First-principles data

SnGeSi [C2/m], (100)-oriented surface, 6.2 Å film, hydrogen-capped | LDA | CBM depth below vacuum: 3.9 eV
Cu3AgI4 [P-43m] | MACE-MPA-0 (machine-learned potential) | K0: 35 GPa
rock-salt InP [Fm-3m], (110) surface, 3.9 Å film | rSCAN | work function: 4.7 eV; vs lab value: InP (F-43m): work function = 4.65 eV ((110) face)
LaAlH₆ [R3̄m], (112̄0)-oriented surface, 12.9 Å film | GGA-PBE | ionization energy: 5.4 eV
ordered Hf₀.₂₅Ti₀.₇₅O₂ [Immm] | GGA-PBE (remark: doubtful: it includes the strain energy of another functional's geometry) | formation enthalpy: -3.1 eV atom⁻¹
2H-niobium(IV) sulfide, sheet, 1 layer | PBE+D3(BJ) | cleaving energy: 0.5 J/m2
GeSe (germanium(II) selenide) [I4/mmm] | rev-vdW-DF2 | length of lattice vector a: 3.977 angstrom | cell length c: 5.602 angstrom | calculated density: 5.684 g/cm^3 | mean nearest-neighbour distance: 2.801 angstrom | average distance from Ge to its 6 nearest neighbors: 2.808 angstrom; vs lab value: GeSe (orthorhombic, Pnma): density = 5.56 g/cm³
ordered NiGe₀.₂₅Si₀.₇₅ [R3], Pb on the Ge site, 1 in 4 | GGA-PBEsol | density of electronic states g(E) within roughly 0.4 eV on either side of the Fermi level: 0.410 states/eV per atom
ordered Hf₀.₇₅Ti₀.₂₅S₁.₂₅Se₀.₇₅ [P3m1], Nb on the Ti site, 1 in 4 | r²SCAN+rVV10 (remark: doubtful) | total spin moment ms of the cell: 0.500 μ_B | largest local spin magnetic moment μ_spin: 0.222 μ_B
PtNi₃Al₄ [P4/mmm], neutral Al on the Pt site, 32-atom cell, from the pure elements | PET-OMat-S (machine-learned potential) | ΔEf: 1.8 eV
ordered Mg₀.₂Cd₀.₄Zn₀.₄Te [R3m], (112̄0)-oriented surface, 8.9 Å film | LDA (remark: doubtful: it includes the strain energy of another functional's geometry) | surface formation energy: 0.4 J/m2
Ga₃As₂P [I4̄m2], (100)-oriented surface, 10.0 Å film | LDA | CBM depth below vacuum: 4.5 eV
elemental bismuth-I, (112̄0)-oriented surface, 4.6 Å film | LDA (remark: doubtful: it includes the strain energy of another functional's geometry) | surface formation energy: 0.4 J/m2; vs lab value: Bi (phase not stated): mean surface energy = 0.501 J/m² (509 to 518 K)
Ti2Ag, (001) film, about 12 Å thick | r²SCAN | work function: 4.0 eV
ZrO2 [P42/nmc], La substituting for Zr, 1 in 8 | revTPSS (remark: doubtful: it includes the strain energy of another functional's geometry) | substitution energy E_sub: 2.9 eV
cuprite red copper oxide, (111)-oriented surface, 9.9 Å film | PBE+U | ionization energy: 4.9 eV; vs lab value: ionisation energy = 5.78 eV ((111) face, 90 K, 6 eV laser photoemission)